Calculated properties

Task: estimate the HSE result for ordered BaZr0.5Ti0.5O3 (space group Fm-3m) (ε = +1.5% along [111], all other strain components zero).
Answer: calculated energy gap 3.79 eV
Experimentally, unstrained BaZr0.5Ti0.5O3 (alloy, Pm-3m) has a band gap of 3.3 eV (diffuse reflectance).

Task: estimate the PBEsol+D3(BJ) result for Zn7Se5Te2 (space group R3m).
Answer: calculated energy gap 0.61 eV

Q: What does HSE give for intermetallic BaYAg2 (space group P4/mmm)?
A: The calculated energy gap is 0.00 eV.

Q: What does HSEsol+SOC give for TiNi2Al (space group P4/mmm)?
A: The calculated energy gap is 0.00 eV.
In experiments on TiNi2Al (Heusler, Fm-3m), the band gap is 0 eV (a metal, no gap).

Task: estimate the GGA-PBEsol result for the lead germanide PbGe2 (space group Cm).
Answer: calculated energy gap 0.00 eV

Q: What does r2SCAN+SOC give for Mg2Sc2Ir4B (space group I4/mmm)?
A: The calculated energy gap is 0.00 eV.

Task: estimate the r2SCAN+D3(BJ)-ATM result for intermetallic PdZn5 (space group P-62m).
Answer: calculated energy gap 0.00 eV

Q: What does GGA-PBEsol give for the silver mercury tin sulfide Ag2HgSnS4 (space group I-42m) (uniaxial [001] strain of -1%)?
A: The calculated energy gap is 0.00 eV.
When unstrained Ag2HgSnS4 (orthorhombic) is measured, the band gap is 1.38 eV (298 K).

Q: What does HSE give for Ta4FeCo (space group I422) (+4.5% shear strain between [110] and [001])?
A: The calculated energy gap is 0.00 eV.

Q: What does HSE03 give for the silver zinc germanide Ag4Zn2Ge (space group Cmmm)?
A: The calculated energy gap is 0.00 eV.

Q: What does rVV10 give for ordered In0.25Al0.25Ga0.5Te0.25Se0.75 (space group Cm) ((100) biaxial strain, ε = -0.8%)?
A: The calculated energy gap is 0.39 eV.

Task: estimate the SCAN result for CaZnOSe (space group P6_3mc) (cell parameters taken from CaZnOS).
Answer: calculated energy gap 2.84 eV